tetragonal BaTiO3 (P4mm) (+1.8% shear strain between [100] and [001]) was studied in LDA+U (remark: doubtful), where its strain energy per atom equals 1.632 meV/atom and its tangential stress equals 2.338 GPa. Within PET-OMat-S (machine-learned potential), tetragonal SrPtGe3 (I4mm, tetragonal) is found to have a volume per atom of 21.1 Å^3/atom. Within PBEsol, rhombohedral Cd2Sn2ZnSe5 (R3m, rhombohedral) (at 3 GPa) is found to have a density of states N(E) averaged over approximately E_F ± 0.2 eV of 0.117 states/eV per atom. cubic LuNi2 (Fd-3m, cubic) (on the lattice of ScNi2) was studied in PBEsol, where its lowest Γ-point phonon frequency excluding acoustic modes (imaginary reported as negative) equals 135.0 cm⁻¹. rhombohedral Ba3PtO4 (R-3c, rhombohedral) was studied in r²SCAN, where its formation energy per atom equals -2.12 eV atom⁻¹. Within evGW0@r2SCAN, monoclinic Ga2PAs (Cm, monoclinic) (+2% biaxial strain in the (010) plane) is found to have a calculated bandgap of 1.80 eV. Experiment gives unstrained Ga2PAs (alloy, F-43m) a band gap of 2.0 eV (300 K). monoclinic Au4Mn2Li3 (C2/m, monoclinic) was studied in HSE06, where its volume per atom equals 16.5 Å^3/atom. Within rev-vdW-DF2, trigonal Zr2TiVS8 (P-3m1, trigonal) is found to have a volume per atom of 20.1 Å^3/atom. tetragonal Cu2HgSiSe4 (I-42m, tetragonal) was studied in vdW-DF2, where its formation energy per atom equals -0.24 eV atom⁻¹. Sc2ZrNiCu2Al3 (Amm2) was studied in HSE06, where its formation energy per atom equals -0.56 eV atom⁻¹. Hf4CuAu3Ge8 (I-42m) was studied in r²SCAN, where its formation energy per atom equals -0.35 eV atom⁻¹. spinel GeFe2O4 (-1% biaxial strain in the (111) plane) was studied in r²SCAN (remark: doubtful: the run may have ended in a false, metastable or unconverged electronic or spin state), where its density of states N(E) averaged over approximately E_F ± 0.4 eV equals 0.421 states/eV per atom, its maximum local spin moment equals 3.692 Bohr magnetons, its strain energy per atom equals 5.981 meV/atom and its average in-plane normal stress (+ tensile, − compressive) equals -1.854 GPa. Experiment gives GeFe2O4 (Fd-3m) an ordered moment of 3 μB (for Fe, give or take 0.1, in a non-coplanar order with six propagation vectors, by neutron diffraction, on a single crystal).